Calculated properties

Pb3CdSeTe3 (space group R3m) / SevenNet-l3i5 (machine-learned potential) / minimum optical phonon frequency ω_min at the Γ point (imaginary modes negative) 30.05 cm-1
Ba2Zn2Al (space group Immm), on the lattice of Sr2Zn2Al / DFT-r2SCAN (remark: without LO-TO splitting) / highest phonon wavenumber at q = 0 (without LO–TO splitting) 283 cm-1
GaIn5 (space group C2/m) / DFT-PBEsol / formation enthalpy 0.0 eV/atom
Al3In5As8 (space group R3m) / AM05 (remark: doubtful: it includes the strain energy of another functional's geometry) / formation enthalpy -0.3 eV/atom
Li2PtH6 (space group Fm-3m), +3.6% biaxial strain in the (001) plane, other dimensions held / DFT-r2SCAN / mean nearest-neighbor separation 1.806 Å / distance from lithium to the closest atom in its first coordination shell 2.411 Å / maximum first-shell bond length around lithium 2.451 Å
Hf3SSe4Te (space group P3m1), under uniaxial strain of -1% in the [11-20] direction / vdW-DF3-opt1 / density of states within about 0.2 eV of the Fermi energy 0.185 states/eV per atom
Zr2PdH2 (space group I4/mmm) / SevenNet-0 (machine-learned potential) / atomic volume 13 Å³ per atom
MgAu2SiO4 (space group C2/m) / MACE-MPA-0+D3(BJ) (machine-learned potential) / atomic volume 11 Å³ per atom
Ga2Ag2Y (space group I4/mmm) / HSE12s / theoretical band gap 0.0 eV
In2ZrHf3 (space group P-3m1) / DFT-HSE06 / atomic volume 22 Å³ per atom
sudovikovite (PtSe2), [11-20]–[0001] shear strain: +2.25% / r²SCAN+SOC / density of states within about 0.2 eV of the Fermi energy 0.146 states/eV per atom
RbK2ScBr6 (space group R3) / B1WC / theoretical band gap 4.9 eV
AgRuTi4 (space group P4/mmm) / r²SCAN+SOC / formation enthalpy -0.3 eV/atom
In3PAs2 (space group Pmm2) / DFT-PBEsol / Hill shear modulus 27.76 GPa / VRH Young's modulus 71.95 GPa / ν_VRH 0.296 / empirically predicted hardness HV 4.192 GPa / polycrystalline longitudinal sound velocity 4.237 km s⁻¹ / vt (polycrystal) 2.281 km s⁻¹
GaCo2Ge2 (space group P-3m1) / HSE12s+SOC / theoretical band gap 0.0 eV
Sc3Cd3As3SeS2 (space group Cm) / DFT-r2SCAN / me* 0.25 m₀
PdAu6 (space group P4/mmm) / SevenNet-l3i5 (machine-learned potential) / minimum optical phonon frequency ω_min at the Γ point (imaginary modes negative) 48.13 cm-1
PdNb6W (space group I4/mmm) / DFT-HSE06 / density of states within about 0.2 eV of the Fermi energy 0.553 states/eV per atom / Hill shear modulus 67.89 GPa / VRH Young's modulus 183.5 GPa / elastic stiffness constant C11 306.0 GPa / elastic stiffness constant C12 167.6 GPa / elastic stiffness constant C13 155.5 GPa
LaAuGa6 (space group P4/mmm) / PET-OMat-S (machine-learned potential) / K0 69 GPa
Pt2VTa (space group Fmmm) / DFT-HSE06 / theoretical band gap 0.0 eV
In5N2P2As (space group R3m) / MACE-MPA-0 (machine-learned potential) / formation enthalpy 0.0 eV/atom
SnCs2Cl4I2 (space group I4/mmm) / DFT-HSE06 / theoretical band gap 2.4 eV
NaYSeTe (space group R3m) / mBEEF / hole effective mass mh* harmonically averaged over directions 0.477 m₀
rhombohedral BiBaO3, uniaxially strained by +1.6% along [0001], zero transverse strain / PET-OMat-S (machine-learned potential) (remark: without LO-TO splitting) / highest phonon wavenumber at q = 0 (without LO–TO splitting) 445 cm-1 [experiment: unstrained BiBaO3 (monoclinic distorted perovskite, C2/m): highest zone-centre phonon 570 cm⁻¹ (Raman scattering)]